Crystal  Symmetry  measured  Theory  Remark  Formation enthalpy [eV per atom]
AgInTe2  R3m  AgInTe2 (I-42d): formation enthalpy -115.1 kJ/mol (powder, 298 K, solid-state EMF at 420-489 K)  PET-OMat-S (machine-learned potential)  -  -0.25
Al4Zn2La2SiGe  Amm2  -  vdW-DF2  -  -0.39
Al3InN3As  P3m1  -  r2SCAN  -  -0.68
Ir2TiY  P4/mmm  -  HSE06  -  -0.98
Au2Te2S  C2/m  -  N12  -  0.08
Mg2Sc3AlO8  R-3m  -  r²SCAN+D3(BJ)  doubtful: it includes the strain energy of another functional's geometry  -3.49
Al3Pt2Ir  Cmmm  -  r2SCAN  -  -0.97
Zn2KRbAs2  P-3m1  -  PET-OMAD-S (machine-learned potential)  -  -0.44
Mo8CrW  P-1  -  PBEsol  -  0.03
CdAlNO  Pmc21  -  r²SCAN+D3(BJ)-ATM  -  -1.50
Zn3Au3Mg2  Amm2  -  vdW-DF2  doubtful: it includes the strain energy of another functional's geometry  -0.19
Cd2PbSe3  Imm2  -  N12  doubtful: it includes the strain energy of another functional's geometry  -0.43